{"compound": "PtNi2Cu2Al5", "space_group": "P3m1", "method": "SevenNet-l3i5 (machine-learned potential)", "elastic constant C44 [GPa]": 28.32, "Hill-averaged Poisson ratio": 0.374, "longitudinal acoustic velocity (polycrystalline average) [km/s]": 5.273, "transverse elastic wave velocity in the polycrystal [km/s]": 2.363, "Debye temperature derived from elastic moduli [K]": 326.0}
{"compound": "(10-10) C2 Si1 Zr1 surface", "space_group": "No. 186", "system": "8.5 Å thick film", "method": "GGA-PBE", "remark": "doubtful: it includes the strain energy of another functional's geometry", "E_surf [J m⁻²]": 1.1}
{"compound": "CoNiAl5", "space_group": "Cm", "system": "(010) surface, 5.6 Å film", "method": "GGA-PBE", "N(E) within ~0.2 eV of E_F [states/eV per atom]": 0.617}
{"compound": "(11-20) Mo1 N2 Nb1 surface", "space_group": "No. 187", "system": "8.7 Å thick film", "method": "r²SCAN", "E_vac − E_F [eV]": 4.2}
{"compound": "Li2 N4 Na2 Nb1 Sc1", "space_group": "No. 6", "method": "GGA-PBEsol", "mass density [g cm⁻³]": 3.592, "average nearest-neighbor distance [Å]": 2.081, "unit-cell parameter a [Å]": 5.612, "b [Å]": 3.204, "cell parameter along the c axis [Å]": 6.524, "conventional-cell β [°]": 90.06}
{"compound": "Ag4 O8 S1 Se1", "space_group": "No. 22", "method": "r²SCAN", "mass density [g cm⁻³]": 5.596, "average nearest-neighbor distance [Å]": 1.798, "unit-cell parameter a [Å]": 5.690, "b [Å]": 11.02, "cell parameter along the c axis [Å]": 12.69, "average nearest-neighbor distance around S (CN = 4) [Å]": 1.486}
{"compound": "(010) Pd1 S1 Se1 surface", "space_group": "No. 29", "system": "11.7 Å thick film", "method": "r²SCAN", "E_vac − E_CBM [eV]": 4.4}
{"compound": "As2 Mg1 Sn1", "space_group": "No. 160", "system": "In_Mg, 1 out of 7", "method": "GGA-PBE", "remark": "doubtful: it includes the strain energy of another functional's geometry", "substitution energy [eV]": 0.4}
{"compound": "Mo6 S8 Sn1", "space_group": "No. 148", "system": "Br_S (3-fold site), 1 out of 16", "method": "GGA-PBEsol", "remark": "doubtful: it includes the strain energy of another functional's geometry", "substitution energy [eV]": 0.4}
{"compound": "Ge1 Pd1 Pt1 Si1", "space_group": "No. 11", "system": "Bi_Ge, 1 out of 8", "method": "GGA-PBE", "remark": "doubtful: it includes the strain energy of another functional's geometry", "substitution energy [eV]": 1.5}
{"compound": "(11-20) C1 Hf2 N3 Ti2 surface", "space_group": "No. 166", "system": "6.3 Å thick film", "method": "optB88-vdW", "remark": "doubtful: it includes the strain energy of another functional's geometry", "E_surf [J m⁻²]": 3.2}
{"compound": "ordered Ge1.5Si1.5N4", "space_group": "No. 6", "system": "In_Si (site 2 of 3), 1 out of 6", "method": "GGA-PBEsol", "unit-cell parameter a [Å]": 7.937, "b [Å]": 3.048, "cell parameter along the c axis [Å]": 8.058, "avg. dopant–NN distance (4 neighbors) [Å]": 2.014, "ΔV_atom/V_atom [%]": 4.878}
{"compound": "niningerite (magnesium sulphide)", "system": "(001) surface, 13.1 Å thick film", "method": "PW91", "remark": "doubtful: it includes the strain energy of another functional's geometry", "E_surf [J m⁻²]": 0.4}
{"compound": "HfTi2N3", "space_group": "P-3m1", "system": "(10-10) surface, 10.6 Å film", "method": "LDA", "remark": "doubtful: it includes the strain energy of another functional's geometry", "E_surf [J m⁻²]": 3.1}
{"compound": "double perovskite Ba2ScNbO6", "method": "GGA-PBEsol", "unit-cell parameter a [Å]": 8.187, "experiment": "a = 8.234 Å (X-ray powder diffraction)"}
{"compound": "Si5 Sn1", "space_group": "No. 156", "method": "GGA-PBE", "unit-cell parameter a [Å]": 4.001, "cell parameter along the c axis [Å]": 9.852, "mass density [g cm⁻³]": 3.151, "average nearest-neighbor distance [Å]": 2.401, "average nearest-neighbor distance around Sn (CN = 4) [Å]": 2.550}
{"compound": "(110) Ca1 Cl1 P1 Sr1 surface", "space_group": "No. 123", "system": "9.1 Å thick film", "method": "HSE", "theoretical minimum direct band gap [eV]": 1.645}
{"compound": "(11-20) Al2 As1 Bi1 surface", "space_group": "No. 160", "system": "6.4 Å thick film", "method": "GGA-PBE", "average nearest-neighbor distance [Å]": 2.554, "slab thickness between the outermost nuclei [Å]": 5.141, "min. internuclear distance [Å]": 2.461}
{"compound": "C1 Pb2 Se2", "space_group": "No. 119", "method": "PBE+D3(BJ)", "N(E) within ~0.4 eV of E_F [states/eV per atom]": 0.286}
{"compound": "WTiSi2", "space_group": "P-6m2", "system": "(010) surface, 4.5 Å film", "method": "r²SCAN", "E_vac − E_F [eV]": 3.8}
{"compound": "Al3 Ga1 In2 N6", "space_group": "No. 8", "method": "GGA-PBEsol", "cell volume per atom [Å3/atom]": 12}
{"compound": "GeSi5N8", "space_group": "Pm", "system": "C substituting for N (site 3 of 8), 1 in 16", "method": "GGA-PBEsol", "unit-cell parameter a [Å]": 7.709, "b [Å]": 2.959, "cell parameter along the c axis [Å]": 7.701, "avg. dopant–NN distance (3 neighbors) [Å]": 1.824, "ΔV_atom/V_atom [%]": 1.254}
{"compound": "(110) ordered Si0.5Sn0.5 surface", "space_group": "No. 216", "system": "slab thickness 10.6 Å, H-passivated", "method": "LAK", "IP [eV]": 4.7}
{"compound": "Ag1 Cl4 Cs2 F2 In1", "space_group": "No. 139", "method": "GGA-PBEsol", "electron effective mass [m₀]": 0.34}
{"compound": "Re1 S1 Te1", "space_group": "No. 186", "system": "freestanding sheet, 3-layer", "method": "PBE+D3(BJ)", "average nearest-neighbor distance [Å]": 2.503, "thickness t measured between outermost atomic centres [Å]": 16.73, "mean spacing of neighbouring layers [Å]": 6.596}
{"compound": "ordered InSe0.5S0.5", "space_group": "No. 187", "system": "Sb_Se, 1 out of 8", "method": "LDA", "remark": "doubtful: it includes the strain energy of another functional's geometry", "substitution energy [eV]": 2.0}
{"compound": "zinc-blende SiGe", "space_group": "F-43m", "method": "PBE0", "theoretical maximum gap around the Fermi energy [eV]": 2.026, "theoretical gap between the highest occupied and lowest unoccupied levels [eV]": 2.026, "experiment": "Si0.5Ge0.5 (alloy, amorphous): optical gap 1.43 eV (film, hydrogenated a-Si,Ge:H, about 50 at.% Ge, magnetron sputtered, Tauc plot)"}
{"compound": "fluorite-type cobalt disilicide", "system": "Sn_Si, 1 out of 16", "method": "LDA", "unit-cell parameter a [Å]": 5.331, "avg. dopant–NN distance (4 neighbors) [Å]": 2.402, "ΔV_atom/V_atom [%]": 3.275}
{"compound": "(001) lutetium mononitride surface", "space_group": "No. 225", "system": "7.1 Å thick film", "method": "GGA-PBE", "average nearest-neighbor distance [Å]": 2.305, "slab thickness between the outermost nuclei [Å]": 4.622, "min. internuclear distance [Å]": 2.300}
{"compound": "Th", "space_group": "Fm-3m", "system": "(110) surface, 8.8 Å film", "method": "r2SCAN+SOC", "E_vac − E_F [eV]": 2.9, "experiment": "Th (Fm-3m): work function 3.5 eV (photoelectric)"}
{"compound": "Hg1 Mg1 S4 Zn2", "space_group": "No. 156", "system": "Cl_S (next to 3 Hg and 1 Zn), 1 out of 16", "method": "SevenNet-0 (machine-learned potential)", "substitution energy [eV]": -0.6}
{"compound": "InAlSbAs", "space_group": "P3m1", "system": "neutral Al vacancy (next to 4 As), 36-atom cell", "method": "PBE0", "highest spin moment of any atom [μ_B]": 0.221}